GdCuW2O8 (P-1): theory against experiment

Volume: calculated: r2SCAN+U 12.57 Å³/atom; PBE+U 13.19 Å³/atom; r2SCAN meta-GGA 12.55 Å³/atom | experiment: 12.63 Å³/atom (diffraction)